Calculated properties

formula	space group	system	functional	mean atomic volume [Å3/atom]	experiment
Au6Ba2InTl5	Pm	-	PET-MAD-S 1.6 (machine-learned potential)	26	-
CuNi5Zn2	I4/mmm	-	r2SCAN	11	-
A15 AuV3	-	+2% uniaxial strain along [110]	PBEsol	14	unstrained AuV3 (Pm-3m): volume 15.57 Å³/atom (diffraction)
C4SiTa2Zr	R3m	-	PBEsol	11	-
O11Sc2Si4	P-1	at 3 GPa	PET-MAD-S 1.6+D3(BJ) (machine-learned potential)	14	-
Mo2NbRu3	P-6m2	-	r2SCAN	15	-
Pb4SeSnTe4	I4/mmm	-	SCAN+rVV10	33	-
In3AuAl3Ge2	P-62m	-	PBEsol	20	-